Simulation summary

formula; symmetry; system; experimental value; theory; remark; calculated energy gap [eV]
TaCu; Pm-3m; -; -; HSE12s; -; 0.0
C10H12N2; P21/c; at 0.5 GPa; -; evGW@r2SCAN; -; 6.9
SrCl2; P63/mmc; -; SrCl2 (Fm-3m): band gap 7.5 eV (Cl K and L2); evGW0@r2SCAN; -; 6.6
MoPtSe3Te; Cm; at 1.5 GPa; -; HSE06; -; 0.0
Mn3Pt4Cu; P4/mmm; -; -; HSE06; "not the ground state; doubtful: it relaxed to a cell whose proportions differ from the given one's by over 8%"; 0.0
CClN; Pmmn; at 3 GPa; -; DD-r2SCANH; -; 8.6
Mo4Cu3; Fmmm; -; -; HSE06; -; 0.0
ordered IrSnSe0.5S0.5; Pc; +2.4% biaxial strain in the (010) plane; -; TPSSh; -; 0.9
C20H10N2; P-1; at 6 GPa; -; rVV10; doubtful: the cell isn't fully relaxed; 0.6
Ti6C; P-31m; on the lattice of Sc6C; -; HISS; -; 0.0
cesium zirconium iodide; Fm-3m; on the lattice of Cs2UI6; -; HSE06; -; 2.7
ordered Mg0.25Zn0.75Se; Cc; -; -; HSE06; -; 2.6